According to PET-OMat-S+D3(BJ) (machine-learned potential), rutile MgF2 has a structural energy difference relative to the Pa-3 form of -50.38 meV/atom.

According to hybrid DFT (HSE06), NiTiZnO4 [Imma, No. 74] has a computed energy gap of 2.58 eV.

At the DFT (PBE) level, InF3 [Pm-3m, No. 221] ((110) in-plane biaxial strain of -2%) (remark: without LO-TO splitting) shows a highest phonon wavenumber at q = 0 (without LO–TO splitting) of 590 cm⁻¹.

At the SevenNet-0+D3(BJ) (machine-learned potential) level, Sn2KRbO3 [R-3m, No. 166] ((0001) in-plane biaxial strain of +1%) (remark: without LO-TO splitting) shows a highest phonon wavenumber at q = 0 (without LO–TO splitting) of 595 cm⁻¹.

At the DFT (r2SCAN) level, ZrTiCl8 [P2] (+0.5% biaxial strain in the (001) plane) shows a computed minimum direct energy gap of 2.885 eV.

According to revPBE+SOC, Ge2SbAsTe5 [P3m1] (+1.6% biaxial strain in the (0001) plane) (remark: doubtful: the gap is so narrow that the bands may be crossed or inverted) has a computed energy gap of 0.03 eV.

According to PET-OMat-S (machine-learned potential), Al4P2AsSb [Pmm2, No. 25] ((010) in-plane biaxial strain of -2%) has a lowest zone-center optical phonon frequency (negative if imaginary) of 68.55 cm⁻¹.

At the PBEsol+U level, La2MnSnO6 [Fm-3m] (at 10 GPa) shows a maximum local spin moment of 4.508 μ_B.

According to GW (G₀W₀@PBE), LaSbSc2O6 [R32, No. 155] has a computed energy gap of 1.76 eV.

At the DFT (PBE) level, Sr2CuWO6 [I4/m] (-1.5% uniaxial strain along [100]) shows a unit-cell parameter c of 8.778 angstrom, a density ρ of 6.718 g cm⁻³, a mean NN distance of 2.083 angstrom, a shortest Cu nearest-neighbour distance of 1.971 angstrom, a distance from Cu to its farthest first-shell neighbor of 1.979 angstrom and an average transverse strain of 0.613 %. When unstrained Sr2CuWO6 (I4/m) is measured, a = 5.417, c = 8.398 Å (diffraction).

At the DFT (PBEsol) level, rock-salt VN [Fm-3m] (on the lattice of VO) shows a mean NN distance of 2.064 angstrom and an average N-site bond length (6 nearest neighbors) of 2.064 angstrom.

According to DFT (r2SCAN), CuLi2RbS2 [P-6m2, No. 187] (remark: doubtful) has a DOS within ~0.2 eV of EF of 0.016 states/eV per atom.

At the HSE06@PBE level, PbCd2SeTe2 [Imm2] (at 4 GPa) shows a computed minimum direct energy gap of 1.722 eV.

At the DFT (PBEsol) level, Co6MgP4 [P-6m2, No. 187] shows a density ρ of 6.880 g cm⁻³, a mean NN distance of 2.252 angstrom, an a-axis lattice constant of 6.484 angstrom, a unit-cell parameter c of 3.327 angstrom and a first-shell ⟨d⟩ at the Co site of 2.248 angstrom. Measurements on it find a = 6.609, c = 3.38 Å (diffraction).

At the DFT-LDA level, AlGa2ScN4 [Cm, No. 8] shows a CBM effective mass of 0.25 mₑ.

At the WC level, CrTi2N3 [P-3m1, No. 164] shows a DOS within ~0.2 eV of EF of 0.487 states/eV per atom, a DOS spin polarization near EF of 17.84 % and a maximum local spin moment of 2.265 μ_B.